| compound | space group | system | observed | theory | remark | result |
|---|---|---|---|---|---|---|
| ZrGeO$_{4}$ | P2$_{1}$ | - | - | SevenNet-l3i5 (machine-learned potential) | doubtful | ΔH$_{f}$ -2.38 eV/atom |
| GaAlN2 | P3m1 | - | - | PBE+D3(BJ) | - | mean atomic volume 11.0 A^3/atom |
| SiO2 | Ima2 | +0.75% uniaxial strain along [100] | unstrained SiO2 (P3221): volume = 12.54 Å³/atom (diffraction) | Tersoff (force field) | - | mean atomic volume 18.8 A^3/atom |
| cubic antiperovskite Ca$_{3}$NBi | - | - | - | MACE-MPA-0 (machine-learned potential) | - | longitudinal acoustic velocity (polycrystalline average) 4.664 km s⁻¹; transverse elastic wave velocity in the polycrystal 2.870 km s⁻¹; Debye temperature (elastic) 327.6 K |
| In$_{4}$Ga$_{2}$PAs$_{5}$ | P3m1 | at 4.5 gigapascals | - | PBEsol | - | mean atomic volume 24.3 A^3/atom |
| NaBiF2Br2 | P4mm | +2% biaxial strain in the (001) plane | - | PBE | doubtful | minimum distance from Na to its nearest neighbors 2.519 angstrom; distance from sodium to the furthest atom in its first coordination sphere 2.519 angstrom |
| AuZnP$_{3}$ | C2/m | uniaxial [100] strain of -3% | - | SevenNet-0 (machine-learned potential) | - | strain energy 3.520 meV per atom; σ (uniaxial, tension positive) -1.919 GPa |
| Sr2HfNbO6 | P4/mmm | - | - | MACE-MPA-0 (machine-learned potential) | - | elastic tensor component C$_{44}$ 63.42 GPa; Hill-averaged Poisson ratio 0.280; longitudinal acoustic velocity (polycrystalline average) 6.465 km s⁻¹; transverse elastic wave velocity in the polycrystal 3.572 km s⁻¹; Debye temperature (elastic) 492.5 K |
| ScYAlN$_{3}$ | I4mm | - | - | SevenNet-0 (machine-learned potential) | without LO-TO splitting | highest optical phonon frequency at Γ 708 1/cm |
| Au | Fm-3m | - | density = 19280 kg/m³, or 19.28 g/cm³ (bulk), a = 4.078 Å (fcc, 298 K) | PBEsol | - | theoretical density 19.26 g/cc; avg. NN distance r$_{NN}$ 2.885 angstrom; a-axis length 4.080 angstrom; mean Au-site bond distance (CN = 12) 2.885 angstrom |
| BAlSb$_{2}$ | P-4m2 | - | - | MACE-MPA-0 (machine-learned potential) | - | lowest Γ-point phonon frequency excluding acoustic modes (imaginary reported as negative) 80.83 1/cm |
| hexagonal MoTe$_{2}$ | - | -1.5% isotropic strain within the (0001) plane | - | GLLB-SC | - | electron effective mass m* 0.44 m_0 |
| BaSrFeH6 | F-43m | - | - | PBEsol | - | calculated VBM–CBM gap 1.03 eV |
| SnGe$_{7}$Se$_{5}$Te$_{3}$ | Pm | +3% isotropic strain within the (001) plane | - | rev-vdW-DF2 | - | distance from selenium to the furthest atom in its first coordination sphere 2.765 angstrom; lattice strain Δd/d$_{0}$ of the (001) planes -1.356 % |
| KCd4P3 | R-3m | -3% biaxial strain in the (0001) plane | - | HSEsol | - | calculated lowest direct band-gap energy E$_{dir}$ 0.721 eV |
| Li$_{4}$Co$_{3}$OF$_{8}$ | Cm | +2% isotropic strain within the (100) plane | - | PBEsol | - | mean atomic volume 9.5 A^3/atom |